Simulation summary

When NbWSe2Te2 (space group P3m1) is calculated with PBE+D3(BJ), the average volume per atom is 22.4 Å³ per atom.
We ran GGA-PBEsol on YLuO3 (space group R-3c) and found that its average volume per atom is 13.5 Å³ per atom.
We ran PET-OMAD-S (machine-learned potential) on ordered Sr5Ge1.5Si1.5 (space group F222) (+3% biaxial strain parallel to (100)) and found that its average volume per atom is 33.0 Å³ per atom.
As measured, Cs2AgInCl6 (Fm-3m) at ambient pressure has a volume of 28.68 Å³/atom (213 K, diffraction). We ran revPBE on caesium silver indium chloride double perovskite (space group Fm-3m) (under 2 GPa) and found that its average volume per atom is 29.6 Å³ per atom.
We ran rev-vdW-DF2 on trigonal GST225 ([1-100] axis strained uniaxially by +2%) and found that its average volume per atom is 30.4 Å³ per atom.
We ran DFT-LDA on CsRbPtCl6 (space group F-43m) (under 1.5 GPa) and found that its average volume per atom is 23.9 Å³ per atom.
Experiment gives SnO2 (P42/mnm) a volume of 11.91 Å³/atom (diffraction). We ran LAK on rutile tin(IV) oxide (space group P42/mnm) and found that its average volume per atom is 12.2 Å³ per atom.
We ran PET-OMat-S (machine-learned potential) on Ti2TaPd3Ge3 (space group Amm2) (+1.5% biaxial strain parallel to (100)) and found that its average volume per atom is 16.1 Å³ per atom.
When ordered GaTe0.5Se0.5 (space group P3m1) (+1.6% biaxial strain parallel to (0001)) is calculated with DFT-LDA, the average volume per atom is 26.4 Å³ per atom.
We ran r²SCAN on Zr2Nb2MoC5 (space group R-3m) (+3% biaxial strain parallel to (11-20)) and found that its average volume per atom is 12.2 Å³ per atom.
When ScAlN2 (space group P3m1) is calculated with GGA-PBE, the average volume per atom is 12.5 Å³ per atom.
Measurements on FeNi (P4/mmm) find a volume of 11.49 Å³/atom (diffraction). When L10 FeNi (space group P4/mmm) is calculated with PET-OMat-S (machine-learned potential), the average volume per atom is 11.2 Å³ per atom.
When NaLiClBr (space group R3m) (at 1.5 GPa) is calculated with DFT-LDA, the average volume per atom is 18.9 Å³ per atom.
When Mn2FeNi (space group P4/mmm) (-1.5% biaxial strain parallel to (100)) is calculated with MACE-MPA-0 (machine-learned potential), the average volume per atom is 12.0 Å³ per atom.
We ran GFN1-xTB (tight binding) on ordered WS1.5Se0.5 (space group Cm) ([010] axis strained uniaxially by -1.5%) and found that its average volume per atom is 17.1 Å³ per atom.
In the lab, Al (Fm-3m) shows a volume of 16.41 Å³/atom (diffraction). When aluminium is calculated with GGA-PBE, the average volume per atom is 16.4 Å³ per atom.
When In4GaAlN6 (space group Cm) ([001] axis strained uniaxially by -1%) is calculated with revPBE, the average volume per atom is 14.7 Å³ per atom.
We ran PET-OMAD-S (machine-learned potential) on ZrTi5N6 (space group C2/m) and found that its average volume per atom is 9.7 Å³ per atom.
When MoSi7C8 (space group R3m) (at 6 GPa) is calculated with PET-OMAD-S (machine-learned potential), the average volume per atom is 10.3 Å³ per atom.
As measured, CsPbBr3 (Pnma) has a volume of 39.66 Å³/atom (293 K, diffraction). When CsPbBr3 (space group Amm2) is calculated with DFT-LDA, the average volume per atom is 37.2 Å³ per atom.
We ran r²SCAN on ZnCd3S4 (space group Pm) (P1 order with 42% unlike pairs) and found that its average volume per atom is 23.9 Å³ per atom.
When Ge2Sb2S5 (space group Cm) is calculated with DFT-LDA, the average volume per atom is 21.9 Å³ per atom.
We ran r²SCAN on TaO4 (space group P4/mcc) and found that its average volume per atom is 10.5 Å³ per atom.
We ran GGA-PBE on LiMn2Ge3 (space group I41/amd) and found that its average volume per atom is 14.1 Å³ per atom.
When unstrained Al2Cu (I4/mcm) is measured, the volume is 14.96 Å³/atom (diffraction). We ran PET-MAD-S 1.6 (machine-learned potential) on Al2Cu (space group P-3m1) ([1-100] axis strained uniaxially by +1.5%) and found that its average volume per atom is 14.4 Å³ per atom.
When SbB5N6 (space group P3m1) is calculated with MACE-MPA-0 (machine-learned potential), the average volume per atom is 7.3 Å³ per atom.
We ran Tersoff (force field) on Ge2Si (space group P3m1) and found that its average volume per atom is 21.7 Å³ per atom.
When TiTaNbN3 (space group C2/m) is calculated with GGA-PBE, the average volume per atom is 10.4 Å³ per atom.
When In3GaN2As2 (space group P-4m2) is calculated with GGA-PBEsol, the average volume per atom is 19.9 Å³ per atom.
We ran PET-OMat-S (machine-learned potential) on MgCoO2 (space group Pmmm) and found that its average volume per atom is 9.8 Å³ per atom.
When GaNbS4 (space group R-3m) is calculated with GGA-PBEsol, the average volume per atom is 18.6 Å³ per atom.
Measurements on unstrained InF3 (R-3c) find a volume of 15.19 Å³/atom (diffraction). When InF3 (space group Pm-3m) (-2% biaxial strain in the (110) plane) is calculated with DFT-LDA, the average volume per atom is 17.0 Å³ per atom.